Crystal  Symmetry  System  Method  Remark  Result  experiment
Ge3C  R3m  -  SCAN  -  density of states within about 0.2 eV of the Fermi energy 0.118 states/eV per atom  -
BaFe2Se4  I4/m  -  DFT (PBEsol)  not the ground state  density of states within about 0.2 eV of the Fermi energy 0.731 states/eV per atom; electron spin polarization in an energy window around E_F -20.86 %; maximum site-projected spin moment 0.573 Bohr magnetons  ordered moment 2.09 μB (for Fe, at 2 K, by neutron diffraction, on a powder)
MnSe4SnTl2  I-42m  at the lattice parameters of Tl2MnSnTe4  DFT-LDA  -  total magnetic moment per atom 0.00 μB per atom  -
MnRuAuAl  F-43m  -  AM05  doubtful: the cell is unstable against strain in DFT  elastic stiffness constant C11 161.5 GPa; elastic stiffness constant C12 201.1 GPa; elastic stiffness constant C44 108.9 GPa  -
AgLu2Pd  P4/mmm  at the lattice parameters of Y2PdAg  hybrid DFT (HSE06)  -  lowest ω_opt(Γ) (< 0 if imaginary) 59.74 1/cm  -
La2Pd2O3N  Fmmm  -  MACE-MPA-0 (machine-learned potential)  without LO-TO splitting  maximum zone-center phonon frequency (no LO-TO splitting) 637 1/cm  -
PdSc2Zn  P4/mmm  -  DFT (PBEsol)  -  volume per atom 17.7 Å³/atom  -
C2Ta2Zr  Immm  -  DFT (PBEsol)  -  volume per atom 13.7 Å³/atom  -
Al2AsIn4Sb5  P3m1  -  DFT (PBEsol)  -  incompressibility 48 GPa  -
MgGeN2  P3m1  -  DFT (PBEsol)  -  formation energy -0.49 eV/atom  -
Cu2S3Si  Imm2  -  hybrid DFT (HSE06)  -  lowest ω_opt(Γ) (< 0 if imaginary) 72.65 1/cm  -
Ga2MgO6Sn  R3  -  DFT (r2SCAN)  -  lowest ω_opt(Γ) (< 0 if imaginary) 161.8 1/cm; mean electronic dielectric constant ε_∞ 3.854; mean long-wavelength refractive index 1.963; linear birefringence (e-ray index minus o-ray index) -0.033  -
O6PtSrTe  P312  under biaxial strain of -1.5% in the (0001) plane  hybrid DFT (HSE06)  -  theoretical E_g 4.24 eV  -
YSeF  P63mc  -  DFT (r2SCAN)  -  theoretical direct gap E_g,dir 3.155 eV  -
In4N2PSb  P3m1  under biaxial strain of -1% in the (0001) plane  r2SCAN+D3(BJ)-ATM  -  average in-plane stress (tensile positive) -1.075 GPa  -
Zn3AsBr2Cl  Pm  -  DFT (PBEsol)  doubtful  mean electronic dielectric constant ε_∞ 5.110; mean long-wavelength refractive index 2.260  -